r2SCAN meta-GGA run on Heusler Pd2MnSb (Fm-3m, no. 225) finished: net magnetic moment μ = 1.13 Bohr magnetons per atom; vs measured: saturation moment per atom 1.1 μB (powder)